Fe3AuNi8 (Pmmm) / r2SCAN meta-GGA / theoretical band gap: 0.0 eV
hexagonal MoP, (0001) plane strained biaxially by +2.4%, remaining dimensions unchanged / AM05 / theoretical band gap: 0.0 eV [experiment: unstrained MoP (P-6m2): band gap 0 eV (a metal, no gap)]
Ta3VO10 (Pm) / r2SCAN meta-GGA / theoretical band gap: 1.4 eV
ordered Ta0.5Nb0.5C (P4/mmm), ε_[110] = -0.75%, uniaxial / GGA-PBEsol / theoretical band gap: 0.0 eV
YSc2In2N5 (Imm2), ε_[100] = -1%, uniaxial / GGA-PBE / theoretical band gap: 0.9 eV
Mo4SSe5Te2 (P3m1), -0.8% biaxial strain parallel to (0001) / PBE0@PBE / theoretical band gap: 1.4 eV
Mo2S2SeTe (P3m1) / GW (G0W0@PBEsol) (remark: doubtful: the step to a band edge, which was taken from another method's bands, may not hold here) / theoretical band gap: 0.8 eV
Zn4P2S (P4/mmm) / PBE+D3 / theoretical band gap: 0.0 eV
Na3AuO (Pm-3m) / HSE06 hybrid DFT / theoretical band gap: 1.8 eV
In2AlPAs2 (Cm), ε_[010] = -0.8%, uniaxial / vdW-DF / theoretical band gap: 1.1 eV
Hf2MoTiO8 (Pm) / HSE06 hybrid DFT (remark: not the ground state) / theoretical band gap: 1.9 eV
Na2ZnGe (Cmcm), +1.2% shear strain between [010] and [100] / GGA-PBE / theoretical band gap: 0.0 eV
MnFeNi2 (I-4m2), ε_[100] = -1.5%, uniaxial / GGA-PBEsol (remark: not the ground state) / theoretical band gap: 0.0 eV
HfSSe (P3m1) / B3PW91 / theoretical band gap: 1.8 eV
cubic perovskite AlBiO3 (Pm-3m), at a pressure of 10 GPa / HSE06+D3(BJ) / theoretical band gap: 2.9 eV
Li2CdZnF6 (R3), -0.5% biaxial strain in the (11-20) plane / GGA-PBEsol / theoretical band gap: 3.8 eV
Hf3Nb5N8 (Fmm2), +1.5% biaxial strain parallel to (001) / GGA-PBE / theoretical band gap: 0.0 eV
Bi2MnGeTe5 (P3m1) / HSE03 / theoretical band gap: 0.8 eV
ordered Hf0.25Ti0.75O2 (Pmmm) / GGA-PBE / theoretical band gap: 1.3 eV
h-ScN / GGA-PBE / theoretical band gap: 0.5 eV [experiment: ScN (Fm-3m): band gap 0.9 eV]
ordered PtSe1.5Te0.5 (P3m1), -2.4% biaxial strain parallel to (0001) / r2SCAN meta-GGA / theoretical band gap: 0.0 eV
Ga2PAs (Cm), +4.5% biaxial strain in the (001) plane / HSE06@PBE / theoretical band gap: 0.7 eV [experiment: unstrained Ga2PAs (alloy, F-43m): band gap 2.0 eV (300 K)]
Ni3Ga2Sb2 (C2/m) / r2SCAN meta-GGA / theoretical band gap: 0.0 eV
WTiSSe3 (P3m1) / r2SCAN+rVV10 / theoretical band gap: 0.0 eV
In2GaAlO6 (R3), -0.8% biaxial strain parallel to (0001) / PBE0@PBE / theoretical band gap: 4.2 eV
ScGaAl2O6 (R3) / GW (G0W0@PBE) / theoretical band gap: 6.2 eV
Hf2ZrSiO8 (Pmm2) / GW (G0W0@PBE) / theoretical band gap: 3.1 eV
Cu2GaInO4 (P-3m1) / GW (G0W0@PBE) / theoretical band gap: 1.6 eV
ordered Ge0.5Si0.5O2 (Cmmm) / GGA-PBE / theoretical band gap: 2.9 eV
MgZn2O3 (R3), +2.4% biaxial strain parallel to (0001) / GGA-PBE / theoretical band gap: 1.6 eV [experiment: MgZn2O3 (alloy, P63mc): band gap 3.99 eV (film, optical transmission)]
In2GaAlN4 (P1), P1-type order, 56% pairs of dissimilar atoms / HSE06 hybrid DFT / theoretical band gap: 1.7 eV
spinel ZnCr2O4, -2.4% biaxial strain parallel to (001) / LDA+U (remark: not the ground state) / theoretical band gap: 2.5 eV